Calculated properties

LaRuRhAs2 [I-4m2], on the lattice of CaRuRhAs2 by PBEsol → mean nearest-neighbour (NN) spacing 2.580 Å, mean La-site bond distance (CN = 16) 3.258 Å
Sn3Si6C [No. 44], ε_biax = +1% in the (001) plane by HSE12s → calculated band gap E_g 0.0 eV
γ′-Ni3Al [Pm-3m], +3.6% biaxial strain in the (110) plane, other dimensions held by EAM (force field) → strain energy E_s 37.89 meV/atom, average in-plane stress (tensile positive) 14.01 GPa
Zr2Ir3Cd2 [No. 166], -2.4% [1-100] uniaxial strain by r2SCAN → unit-cell parameter c 21.88 Å, D_calc 12.46 g/cc, mean nearest-neighbour (NN) spacing 2.716 Å, shortest Ir–neighbor distance in the first coordination shell 2.657 Å, longest Ir bond length in the first coordination shell 3.113 Å, mean ε_trans 0.852 %
Sr2OI2 [Ibam] by r2SCAN → ε_s 10
rock-salt LaO [Fm-3m], -3% biaxial strain in the (001) plane by r2SCAN (remark: doubtful) → ab-plane electron-phonon resistivity at 300 K 25.57 uOhm cm, ρ_c (phonon-limited, 300 K) 29.71 uOhm cm, electron-phonon mass enhancement parameter λ 1.063, mean free path l_e of conduction electrons at 300 K 3.416 nm; vs experimental value: unstrained LaO (Fm-3m): electron–phonon coupling constant = 0.68 (polycrystal, by McMillan's formula, McMillan equation); unstrained LaO (NaCl type, Fm-3m): resistivity = 270 μΩ cm (300 K)
CaAuB [No. 187] by r2SCAN+rVV10 (remark: doubtful) → avg. Fermi velocity v_F 5.900 10⁵ m/s
ScPtAu [I4mm] by WC → DOS within ~0.2 eV of E_F 0.496 states/eV per atom, avg. Fermi velocity v_F 4.814 10⁵ m/s
ZnHf4InC2 [No. 187], with the lattice vectors of MgHf4InC2 by r2SCAN → DOS within ~0.2 eV of E_F 0.405 states/eV per atom
CuAu-ordered GaAlN2, at p = 12 GPa by HSE06@PBE → calculated min. direct gap 4.667 eV
CsKPdCl4 [Pmmm], +3% biaxial strain in the (001) plane, other dimensions held by PBEsol → frequency of the lowest Γ-point optical mode (negative values denote imaginary frequencies) 53.46 1/cm, mean electronic dielectric constant ε_∞ 2.649, polarization-averaged long-wavelength refractive index 1.627
Sc4SnO2Se [No. 187] by r2SCAN+SOC → calculated band gap E_g 0.0 eV
Ti2Pd3 [C2/m] by r2SCAN+D3(BJ) → DOS within ~0.2 eV of E_F 0.957 states/eV per atom, intraband plasma frequency ω_p (isotropic average) 3.320 eV, direction-averaged ρλ 12.79 10⁻¹⁶ Ω m²
Ba2SrO3 [No. 71] by r2SCAN → E_form -2.9 eV/atom
TaTe2 [No. 160] by rVV10 → volume 28 Å^3/atom; vs experimental value: TaTe2 (C2/m): volume = 26.32 Å³/atom (diffraction)
CuIn [No. 194] by HSE06 (remark: without LO-TO splitting) → maximum zone-center phonon frequency (no LO-TO splitting) 225 1/cm